Within MS2, wolframite indium tantalate (P2/c) is found to have a rigidity modulus μ of the isotropic aggregate of 72.6 GPa, an E_iso of 192 GPa, an isotropic Poisson's ratio of 0.326, a c11 of 264 GPa, a c12 of 154 GPa and a c13 of 152 GPa.

Within vdW-DF-cx, spinel-type potassium tetracyanocadmate is found to have a rigidity modulus μ of the isotropic aggregate of 2.83 GPa, an E_iso of 7.99 GPa, an isotropic Poisson's ratio of 0.413, a c11 of 19.9 GPa, a c12 of 13.1 GPa and a c13 of 13.1 GPa.

Within vdW-DF3-opt2, L12 LiAl3 is found to have a rigidity modulus μ of the isotropic aggregate of 43.1 GPa, an E_iso of 106 GPa, an isotropic Poisson's ratio of 0.226, a c11 of 134 GPa, a c12 of 29.4 GPa and a c13 of 29.4 GPa.

cubic Y2O3 (Ia-3) was studied in revTPSS, where its rigidity modulus μ of the isotropic aggregate equals 62.6 GPa, its E_iso equals 164 GPa, its isotropic Poisson's ratio equals 0.307, its c11 equals 210 GPa, its c12 equals 106 GPa and its c13 equals 106 GPa. As measured, Y2O3 (Ia-3) has a shear modulus of 65 GPa, a Young's modulus of 170 GPa (ceramic), a Poisson's ratio of 0.296 (ceramic, dynamic elastic sphere resonance), a C11 of 233 GPa (cubic, single crystal, 298 K) and a C12 of 112.4 GPa (single crystal, 295 K, Brillouin spectroscopy).

Within DFT (r2SCAN), Ni2Si (Pnma) is found to have a rigidity modulus μ of the isotropic aggregate of 72.1 GPa, an E_iso of 194 GPa, an isotropic Poisson's ratio of 0.349, a c11 of 251 GPa, a c12 of 163 GPa and a c13 of 156 GPa. Experiment gives Ni2Si (Pnma) a Young's modulus of 160.88 GPa.

YAB (YAB) was studied in LAK, where its rigidity modulus μ of the isotropic aggregate equals 93.8 GPa, its E_iso equals 244 GPa, its isotropic Poisson's ratio equals 0.302, its c11 equals 419 GPa, its c12 equals 209 GPa and its c13 equals 97.5 GPa. Measurements on YAl3(BO3)4 (R32) find a C11 of 404.7 GPa (295 K, ultrasonic pulse-echo), a C12 of 211.4 GPa (295 K, ultrasonic pulse-echo) and a C13 of 97.5 GPa (295 K, ultrasonic pulse-echo).

Within BEEF-vdW, Mg10Si3O14(OH)4 (Pnn2) is found to have a rigidity modulus μ of the isotropic aggregate of 87.9 GPa, an E_iso of 216 GPa, an isotropic Poisson's ratio of 0.232, a c11 of 257 GPa, a c12 of 59.2 GPa and a c13 of 82.5 GPa. In the lab, Mg10Si3O14(OH)4 (superhydrous B, Pnnm) shows a shear modulus of 96.99 GPa (Hill average of single-crystal elastic constants) and a Poisson's ratio of 0.24 (Hill average of single-crystal elastic constants).

Within B3LYP, powellite (calcium molybdate) is found to have a rigidity modulus μ of the isotropic aggregate of 36.5 GPa, an E_iso of 94.2 GPa, an isotropic Poisson's ratio of 0.291, a c11 of 135 GPa, a c12 of 51.3 GPa and a c13 of 47.7 GPa. As measured, it has a shear modulus of 40 GPa (tetragonal, single crystal, 298 K, Hill average of single-crystal constants, adiabatic, ultrasonic pulse), a Young's modulus of 103 GPa, a Poisson's ratio of 0.291 (293 K, Hill average from single-crystal elastic constants), a C11 of 144 GPa (single crystal, 293 K), a C12 of 64.8 GPa (single crystal, 293 K) and a C13 of 44.6 GPa (single crystal).

Within rVV10, rock-salt tin(II) telluride is found to have a rigidity modulus μ of the isotropic aggregate of 26.7 GPa, an E_iso of 65.7 GPa, an isotropic Poisson's ratio of 0.231, a c11 of 113 GPa, a c12 of 4.6 GPa and a c13 of 4.6 GPa. In the lab, it shows a shear modulus of 20.8 GPa (isotropic average of measured elastic constants), a Young's modulus of 51.2 GPa (ultrasonic pulse echo), a Poisson's ratio of 0.267 (isotropic average of measured elastic constants), a C11 of 112.5 GPa (298 K) and a C12 of 7.5 GPa (298 K).

rock-salt nickel(II) oxide was studied in r2SCAN+rVV10, where its rigidity modulus μ of the isotropic aggregate equals 103 GPa, its E_iso equals 267 GPa, its isotropic Poisson's ratio equals 0.301, its c11 equals 419 GPa, its c12 equals 126 GPa and its c13 equals 126 GPa. Measurements on NiO (Fm-3m) find a shear modulus of 90.8 GPa (at 298 K, from the elastic constants), a Young's modulus of 231.9 GPa (single crystal, 298 K), a Poisson's ratio of 0.28 (single crystal, 298 K), a C11 of 271 GPa (298 K, ultrasonic) and a C12 of 125 GPa (NaCl-type, 296 K).

Within vdW-DF3-opt2, α-Ti (P63/mmc) is found to have a rigidity modulus μ of the isotropic aggregate of 46.4 GPa, an E_iso of 123 GPa, an isotropic Poisson's ratio of 0.326, a c11 of 182 GPa, a c12 of 85.6 GPa and a c13 of 82.3 GPa. When it is measured, the shear modulus is 44.8 GPa (99.0% Ti), the Young's modulus is 110 GPa (approximate), the Poisson's ratio is 0.33 (α (hcp), 293 K), the C11 is 162.4 GPa (single crystal), the C12 is 90 GPa (single crystal) and the C13 is 69 GPa (hcp).

auricupride (Cu3Au) was studied in LAK, where its rigidity modulus μ of the isotropic aggregate equals 42.7 GPa, its E_iso equals 116 GPa, its isotropic Poisson's ratio equals 0.356, its c11 equals 165 GPa, its c12 equals 118 GPa and its c13 equals 118 GPa. Measurements on it find a C11 of 190.7 GPa (fcc, single crystal, ordered) and a C12 of 135 GPa (L1_2, single crystal, 298 K). Measurements on Cu3Au (fcc, Fm-3m) find a Young's modulus of 114.74 GPa (polycrystal).

α-gallium nitride was studied in DFT (LDA), where its rigidity modulus μ of the isotropic aggregate equals 114 GPa, its E_iso equals 287 GPa, its isotropic Poisson's ratio equals 0.264, its c11 equals 368 GPa, its c12 equals 139 GPa and its c13 equals 101 GPa. Measurements on it find a shear modulus of 121 GPa (wurtzite, single crystal, indentation), a Young's modulus of 295 GPa (nanoindentation), a Poisson's ratio of 0.255 (isotropic average of measured elastic constants), a C11 of 390 GPa (wurtzite, single crystal, bulk), a C12 of 145 GPa (wurtzite, single crystal, bulk) and a C13 of 106 GPa (wurtzite).

Within r2SCAN+rVV10, rock-salt barium sulfide is found to have a rigidity modulus μ of the isotropic aggregate of 26.6 GPa, an E_iso of 67.0 GPa, an isotropic Poisson's ratio of 0.261, a c11 of 106 GPa, a c12 of 17.1 GPa and a c13 of 17.1 GPa.

Within HSEsol, forsterite (magnesium orthosilicate) is found to have a rigidity modulus μ of the isotropic aggregate of 84.6 GPa, an E_iso of 210 GPa, an isotropic Poisson's ratio of 0.241, a c11 of 208 GPa, a c12 of 75.8 GPa and a c13 of 72.6 GPa. In experiments on it, the shear modulus is 81.1 GPa (α, olivine, ultrasonic), the Young's modulus is 198 GPa (296 K, from the bulk modulus and Poisson's ratio measured by Chung) and the Poisson's ratio is 0.242 (296 K, quoted from Chung).

spinel manganese ferrite was studied in optB88-vdW, where its rigidity modulus μ of the isotropic aggregate equals 50.5 GPa, its E_iso equals 137 GPa, its isotropic Poisson's ratio equals 0.355, its c11 equals 202 GPa, its c12 equals 135 GPa and its c13 equals 135 GPa.